formula & space group & case & functional & remark & result & measured \\
\hline
Sr2CdSb2 & Cmc2_1 & - & PET-MAD-S 1.6 (machine-learned potential) & without LO-TO splitting & maximum zone-center phonon frequency (no LO-TO splitting) 159 cm-1 & - \\
SnSe2O6 & P21/c & +1.2% biaxial strain in the (100) plane & DFT-HSE06 & - & theoretical direct band gap 5.212 eV; strain energy 0.538 meV atom⁻¹; direction-averaged in-plane stress σip (positive for tension) 0.490 GPa & - \\
AuGeSb & P213 & on the lattice of AuSnSb & DFT-HSE06 & - & electronic DOS in a window of about ±0.4 eV centered on the Fermi energy 0.380 states/eV per atom & - \\
ferroelectric LiTaO3 & - & +1.6% biaxial strain parallel to (10-10) & DFT-r2SCAN & - & strain energy 5.019 meV atom⁻¹; direction-averaged in-plane stress σip (positive for tension) 4.679 GPa & - \\
Au3TaTe4 & P-43m & using the Ag3TaTe4 cell parameters & CAM-B3LYP & - & theoretical direct band gap 4.392 eV & - \\
ε-In2S3 & - & - & DFT-r2SCAN & - & theoretical direct band gap 1.235 eV & In2S3 (β, I41/amd): smallest direct gap = 2.03 eV (300 K, optical) \\
BaRh2GeAs & I4mm & - & rev-vdW-DF2 & - & electronic DOS in a window of about ±0.2 eV centered on the Fermi energy 0.458 states/eV per atom; polycrystalline shear modulus in the Voigt-Reuss-Hill approximation 38.36 GPa; VRH Young's modulus 98.19 GPa; elastic stiffness constant C11 144.7 GPa; elastic stiffness constant C12 58.69 GPa; elastic stiffness constant C13 52.96 GPa & - \\
Al2Si & P4/nmm & - & DFT-PBEsol & - & theoretical energy gap 0.00 eV & - \\
zinc-blende HgSe & F-43m & -1% biaxial strain in the (110) plane & TPSSh & - & V/N 29.9 Å³/atom & unstrained HgSe (F-43m): volume = 28.07 Å³/atom (diffraction) \\
WNi2 & Cmcm & - & HISS & without LO-TO splitting & maximum zone-center phonon frequency (no LO-TO splitting) 283 cm-1 & - \\
In3AlP2Sb2 & P3m1 & - & DFT-PBEsol & without LO-TO splitting & maximum zone-center phonon frequency (no LO-TO splitting) 396 cm-1 & - \\
BaSrTa2O6 & P4/mmm & - & vdW-DF2 & - & bulk elastic modulus 165 GPa & - \\